Benchmark for K3PS4 (Pnma)

Volume. Calculations give 26.33 Å³/atom with r²SCAN+rVV10 and 27.2 Å³/atom with DFT (r2SCAN). In the lab it is 26.93 Å³/atom (diffraction).